r2SCAN run on orthorhombic Al2AsPO8 in P222, neutral O self-interstitial, supercell size: 24 atoms finished: calculated largest E_g near the Fermi energy = 3.845 eV, calculated highest occupied to lowest unoccupied eigenvalue gap = 3.845 eV
BLYP run on rhombohedral ordered Ge0.25Si0.75 in R3m finished: calculated largest E_g near the Fermi energy = 0.723 eV, calculated highest occupied to lowest unoccupied eigenvalue gap = 0.723 eV
PBEsol run on rhombohedral ordered ZnGa0.5Al1.5O4 in R-3m, neutral Al vacancy, supercell size: 28 atoms finished: calculated largest E_g near the Fermi energy = 2.955 eV, calculated highest occupied to lowest unoccupied eigenvalue gap = 0.000 eV
HSE06@PBE run on phosgenite-type Pb2CO3Br2, Cl atom occupying a Br lattice site (13-fold site), on 1 of 8 sublattice sites finished: calculated largest E_g near the Fermi energy = 3.867 eV, calculated highest occupied to lowest unoccupied eigenvalue gap = 3.867 eV
PBEsol run on orthorhombic In2Ga5P7 in Imm2, Pb atom occupying an In lattice site, on 1 of 4 sublattice sites finished: calculated largest E_g near the Fermi energy = 0.452 eV, calculated highest occupied to lowest unoccupied eigenvalue gap = 0.000 eV
PBE run on β-Si3N4, C atom occupying a N lattice site (site 1 of 2), x_C = 3.12% finished: calculated largest E_g near the Fermi energy = 2.853 eV, calculated highest occupied to lowest unoccupied eigenvalue gap = 1.010 eV; vs expt.: undoped Si3N4 (amorphous): band gap 5.0 eV (298 K)
HSE06 run on rhombohedral GaAlS3 in R-3 finished: calculated largest E_g near the Fermi energy = 2.631 eV, calculated highest occupied to lowest unoccupied eigenvalue gap = 2.631 eV
PBE run on rhombohedral ordered KTa0.5Nb0.5O3 in R3m, Zr atom occupying a Nb lattice site, on 1 of 4 sublattice sites finished: calculated largest E_g near the Fermi energy = 2.300 eV, calculated highest occupied to lowest unoccupied eigenvalue gap = 0.000 eV; vs expt.: undoped KTa0.5Nb0.5O3 (alloy): band gap 3.6 eV
PBEsol run on trigonal ordered Zn0.5Cd0.5Se0.75Te0.25 in P3m1, Al atom occupying a Cd lattice site (next to 3 Se and 1 Te), x_Al = 12.5% finished: calculated largest E_g near the Fermi energy = 0.425 eV, calculated highest occupied to lowest unoccupied eigenvalue gap = 0.000 eV
HSE06 run on monoclinic ordered LuTa0.5Nb0.5O4 in P2 finished: calculated largest E_g near the Fermi energy = 5.163 eV, calculated highest occupied to lowest unoccupied eigenvalue gap = 5.163 eV
PBE+D3(BJ) run on WMoS2Se2 in P-6m2, Bi substituting for Mo, 1 in 4 finished: calculated largest E_g near the Fermi energy = 0.376 eV, calculated highest occupied to lowest unoccupied eigenvalue gap = 0.000 eV; vs expt.: WMoS2Se2 (alloy, P63/mmc): optical gap 1.74 eV (nanostructure, UV-Vis absorbance)
PBE0@PBE run on HfZrO4 in Pc, neutral Hf-on-Zr antisite, 24-atom cell finished: calculated largest E_g near the Fermi energy = 6.824 eV, calculated highest occupied to lowest unoccupied eigenvalue gap = 6.824 eV